DFT results

rev-vdW-DF2 run on AgAu2TeSe3I (Cm, no. 8), +3% uniaxial strain parallel to [001] (remark: doubtful: it relaxed to a cell whose proportions differ from the given one's by over 8%) finished: calculated smallest direct gap = 0.691 eV
GGA-PBEsol run on KTaO3 (R-3) (remark: doubtful: two programs disagree under PBEsol) finished: static permittivity = 10.2; vs experiment: KTaO3 (cubic perovskite, Pm-3m): static permittivity = 242 (298 K)
TM run on InGaTeS5 (P1, no. 1) finished: volume = 25.6 Å³/atom
GGA-PBEsol run on BaEu5Ca2Mg4 (I4/mmm, no. 139) finished: energy of formation = -0.04 eV/atom
rSCAN run on Rb3KS2 (P-4m2, no. 115) finished: mean electron mass = 0.35 m_e
GGA-PBEsol run on In2SnGeSe4 (P2/m) (remark: without LO-TO splitting) finished: top optical phonon = 150 cm-1
HSE06 hybrid DFT run on Sc3AlN (Pm-3m) finished: volume = 17.0 Å³/atom
HSE06 hybrid DFT run on W3VC2N2 (R-3m, no. 166) (remark: doubtful: it includes the strain energy of another functional's geometry) finished: energy of formation = 0.02 eV/atom
GGA-PBEsol run on Tl2SiSe3 (P-1, no. 2), biaxially strained by -1.6% in the (001) plane finished: energy relative to the unstrained cell = 1.815 meV/atom, mean in-plane stress, positive in tension = -0.623 GPa
r2SCAN meta-GGA run on CdAc2O4 (I4/mmm, no. 139), fixed MgAc2O4 cell finished: mean distance to the nearest neighbour = 2.189 Å, mean distance from the Cd site to its 4 nearest neighbours = 1.977 Å
rVV10 run on NiFeSe2 (P-4m2, no. 115) (remark: not the ground state; without LO-TO splitting) finished: top optical phonon = 289 cm-1
GGA-PBEsol run on Al5P3As2 (C2) finished: lowest optical phonon at the zone centre (negative if imaginary) = 122.9 cm⁻¹, mean electronic relative permittivity = 8.789, long-wavelength refractive index (mean over directions) = 2.965
r2SCAN+D3(BJ) run on SrZn (Cmcm) finished: volume = 30.5 Å³/atom
r2SCAN meta-GGA run on MgCd2ZnTe4 (P-42m) finished: lowest optical phonon at the zone centre (negative if imaginary) = 36.97 cm⁻¹, mean lattice thermal conductivity at 300 K = 5.867 W/(m K), lattice thermal conductivity across the c axis at 300 K = 6.098 W/(m K), lattice thermal conductivity along the c axis at 300 K = 5.405 W/(m K), mean lattice thermal conductivity at 300 K with a single isotope of each element = 6.000 W/(m K)
r2SCAN+D3(BJ)-ATM run on Ruddlesden-Popper Sr2TiO4 (I4/mmm), +3.6% shear strain between [110] and [001] finished: lowest optical phonon at the zone centre (negative if imaginary) = 119.6 cm⁻¹, mean electronic relative permittivity = 4.560, long-wavelength refractive index (mean over directions) = 2.135; vs experiment: unstrained Sr2TiO4 (I4/mmm): electronic permittivity = 4.5 (powder, infrared reflectivity fit)
HSE06 hybrid DFT run on AlGaN2 (Pmc21, no. 26) (remark: doubtful: it includes the strain energy of another functional's geometry) finished: energy of mixing from AlN and GaN in the P63mc structure = 2.898 meV/atom